With SevenNet-0 (machine-learned potential), we obtain for In3Ga2N2As3 in R3m a lowest optical phonon at the zone centre (negative if imaginary) of 21.66 cm⁻¹.
With PBE+D3(BJ), we obtain for Al4Te2SeS in P3m1 a lattice constant a of 3.854 Å, a lattice constant c of 16.46 Å, a density of 3.720 g/cm³ and a mean distance to the nearest neighbour of 2.517 Å.
Calculations on ScAuAl in F-43m with MACE-MPA-0 (machine-learned potential) yield a volume of 21.2 Å³/atom.
With PBE, we obtain for NbRuCoNi in Pmmm an energy of formation of -0.22 eV/atom.
With SCAN, we obtain for Y2AlVO7 in Cm a calculated smallest direct gap of 3.204 eV.
Calculations on 2H-SiC in P6_3mc with SevenNet-l3i5 (machine-learned potential) yield an energy relative to the P3m1 structure of 1.38 meV/atom.
With LDA, we obtain for K2BiAsSnS6 in P3 a hole mass (harmonic mean over directions) of 0.808 m_e.
With PBEsol, we obtain for Sr2FeVO6 in P4/mmm (at 16 GPa) a volume of 10.2 Å³/atom.
With PBE, we obtain for wurtzite BeO in P6_3mc a hole mass (harmonic mean over directions) of 1.043 m_e.
With rev-vdW-DF2, we obtain for GeSb2S2Te2 in R3m ((0001)-plane biaxial strain: +1%) a lattice constant a of 4.115 Å, a lattice constant c of 39.00 Å, a density of 5.535 g/cm³, a mean distance to the nearest neighbour of 2.843 Å, a shortest distance from Te to its first shell of neighbours of 2.965 Å and a longest distance from Te to its first shell of neighbours of 3.285 Å.
With PBE, we obtain for TaNbP2 in Imm2 ((010)-plane biaxial strain: -3%) an energy relative to the unstrained cell of 29.63 meV/atom and a mean in-plane stress, positive in tension of -10.04 GPa.
With PET-OMat-S (machine-learned potential), we obtain for In2PSb in P3m1 (P3m1 ordering, 50% unlike pairs) an energy relative to the P3m1 order with 25% unlike pairs of 1.148 meV/atom.
Calculations on HfW3Si3Ge in Pm with PBE yield a volume of 15.4 Å³/atom.
Calculations on HfMo2N3 in C2/m with PET-MAD-S 1.6 (machine-learned potential) yield an energy of formation of -0.88 eV/atom.
With PBE, we obtain for Ti2AgN2 in P4mm (at a pressure of 10 GPa) a density of states within about 0.2 eV of the Fermi level of 0.437 states/eV per atom.
Calculations on IrCoSi4 in P4/mmm with PBE yield a density of 7.107 g/cm³, a mean distance to the nearest neighbour of 2.352 Å, a lattice constant a of 3.839 Å, a lattice constant c of 5.762 Å and a mean distance from the Ir site to its 8 nearest neighbours of 2.478 Å.
Calculations on InGaAlN3 in Cc (+1.6% uniaxial strain parallel to [010]) with r²SCAN yield a calculated smallest direct gap of 1.939 eV.
With r²SCAN, we obtain for NbO2 in I4_1/a (-1.6% uniaxial strain parallel to [001]) a mean transverse strain of 0.548 %.
With PBE, we obtain for Li2CdGe in Fm-3m a lowest optical phonon at the zone centre (negative if imaginary) of 108.3 cm⁻¹.
With r2SCAN+rVV10, we obtain for VSiO4 in I4_1md a largest spin moment on one atom of 1.026 μB.
With PET-OMAD-S+D3(BJ) (machine-learned potential), we obtain for ZnP2O6 in Cc ((001)-plane biaxial strain: -1%) an energy relative to the unstrained cell of 0.452 meV/atom and a mean in-plane stress, positive in tension of -0.746 GPa.
Calculations on defect chalcopyrite HgAl2Se4 ((110)-plane biaxial strain: -3%) with PBEsol (remark: doubtful) yield a mean electronic relative permittivity of 7.732 and a long-wavelength refractive index (mean over directions) of 2.781.
Calculations on BAs in P63/mmc with rev-vdW-DF2 (remark: doubtful) yield a lattice constant c of 7.428 Å.
With PBE+D3(BJ), we obtain for InGa3O6 in R-3 (R-3 ordering, 50% unlike pairs) (remark: doubtful: it includes the strain energy of another functional's geometry) an energy relative to the R3 order of 9.741 meV/atom.
Calculations on Li2CdSn in Fm-3m with PBE yield a density of states within about 0.2 eV of the Fermi level of 0.332 states/eV per atom and a mean Fermi velocity of 9.535 10⁵ m/s.
Calculations on VNbO4 in Cmmm (+2% biaxial (100) strain at constant perpendicular cell length) with AM05 yield a net moment of 0.33 μB/atom.
Calculations on W2RhCo5 in Amm2 ((100)-plane biaxial strain: +2%) with PBEsol yield a net moment of 0.19 μB/atom.
Calculations on CoAgMgSb in Pmn2_1 with PBE yield a volume of 17.5 Å³/atom.
With PBEsol, we obtain for VNF in Cmmm (remark: not the ground state) a volume of 10.4 Å³/atom.
Calculations on AuSbP2O7 in C2 with PBEsol yield a calculated band gap of 1.88 eV.
With PBEsol, we obtain for YTaO4 in P4/nbm a volume of 11.9 Å³/atom. In experiments on YTaO4 (P2/c), the volume is 12.21 Å³/atom (diffraction).
Calculations on Si2GeSn in R3m (under +1.5% shear between [11-20] and [0001]) with PBEsol yield a mean distance to the nearest neighbour of 2.448 Å, a shortest distance from Si to its first shell of neighbours of 2.397 Å and a longest distance from Si to its first shell of neighbours of 2.594 Å.